1. TaVN2 in Pmm2, under uniaxial strain of -1% in the [100] direction: PET-OMAD-S (machine-learned potential) lowest ω_opt(Γ) (< 0 if imaginary) 231.5 1/cm
2. BiSbS3 in C2: DFT-PBEsol (remark: doubtful: it relaxed to a cell whose proportions differ from the given one's by over 8%) enthalpy of formation -0.26 eV per atom
3. Mn2NCl in P3m1, ferromagnetic (11-20) planes stacked antiferromagnetically: DFT-PBEsol D_calc 4.907 g/cc, average nearest-neighbor distance ⟨dNN⟩ 1.992 Å
4. CaMnAsBr in Pmm2: PET-OMat-S (machine-learned potential) (remark: not the ground state) isotropic shear modulus μ (Hill approximation) 16.68 GPa, Young's modulus (Voigt–Reuss–Hill average) 43.02 GPa, VRH Poisson's ratio 0.289, vL (polycrystal) 3.701 km/s, transverse sound velocity vt of the polycrystalline aggregate 2.015 km/s, Debye temperature (elastic) 228.1 K
5. MgGa2SiO6 in P-6m2, at 3 gigapascals: PBE+rVV10L mean atomic volume 10.1 A^3/atom
6. SnZnO2 in P3m1: DFT-PBEsol (remark: doubtful) unit cell dimension c 6.439 Å
7. ordered NbGe0.5Sn0.5 in P-6m2: DFT-PBEsol mean atomic volume 25.4 A^3/atom
8. CdMnSe2 in I-42d: RPBE calculated bandgap energy 1.35 eV
9. Nb4AsP3 in Cm, +3% biaxial strain in the (001) plane: DFT (LDA) (remark: doubtful) DOS near EF (about ±0.2 eV) 0.167 states/eV per atom
10. Ge2Bi2SeTe4 in Cm: DFT-PBEsol (remark: doubtful: the gap is so narrow that the bands may be inverted) mh* (harmonic average over directions) 0.218 m0
11. 1T-HfS2 in P-3m1, +1% uniaxial strain along [11-20]: PET-OMat-S+D3(BJ) (machine-learned potential) (remark: without LO-TO splitting) highest-frequency Γ mode without LO–TO splitting 333 1/cm; vs experimental value: unstrained HfS2 (1T, P-3m1): highest zone-centre phonon 337.4 cm⁻¹ (single crystal, 300 K, Raman scattering)
12. ZnSn4SeTe4 in I4mm: PET-MAD-S 1.6 (machine-learned potential) enthalpy of formation -0.27 eV per atom